According to r²SCAN, the CuGeSbTe (0001) surface (R3m, #160) has a H adsorption energy (r2SCAN) of 0.45 eV.

At the r2SCAN+rVV10 level, α-PbO2-type germania (Pbcn, #60) shows an average volume per atom of 9.1 Å³/atom. Experimentally, GeO2 (P42/mnm) has a volume of 9.26 Å³/atom (diffraction).

According to r2SCAN+rVV10, the wurtzite-kesterite copper zinc silicon sulfide (010) surface has an EA (semi-local DFT) of 3.27 eV and a VBM depth below vacuum (semi-local functional) of 5.42 eV.

At the r2SCAN+rVV10 level, tetragonal BaCu₂S₂ shows a heat of formation of -1.14 eV atom⁻¹.

According to r2SCAN+rVV10, LaRuGa3 (Pm-3m) has a crystal density of 7.94 g/cc, a signed distance to the hull of all other phases (positive above) of 66 meV atom⁻¹, a cohesion energy of 4.58 eV atom⁻¹ and a Fermi-level density of states of 0.48 per eV per atom.

At the r²SCAN level, HfRu₃B (Pm3̄m, #221) shows a K_0 of 260 GPa.

According to DD-r2SCANH with spin-orbit coupling, Ag₂ZnSiTe₄ (I4̄2m, #121) has a calculated band gap E_g of 0.80 eV.

At the r²SCAN level, W₂Al (P3̄m1, #164) shows a net magnetic moment μ of 0.00 Bohr magnetons per atom.

According to r2SCAN+U, S at an interstitial site (Sᵢ) in distorted infinite-layer CaFeO₂ (remark: with one O atom pushed out of its site, with the framework broken) has an interstitial sulfur binding energy of -1.19 eV.

According to r²SCAN, the Yb₃Ge₅ (112̄1) surface (P6̄2m, #189) (remark: on the first side of (11−21), with the saddle 0.16 eV below the gas) has an activation barrier E_a for dissociative adsorption of NH₃(g) calculated with the r2SCAN functional of 0.00 eV.

At the r²SCAN level, the Zr₂AlGe (012) surface (P2₁/m, #11) shows an E_vac − E_F of 4.26 eV.

At the r2SCAN+rVV10 level, NaLa₁₆Cu₁₅Sb₃₂ (I4̄2m, #121) shows a shear modulus G of 31 GPa and an elastic modulus of 82 GPa.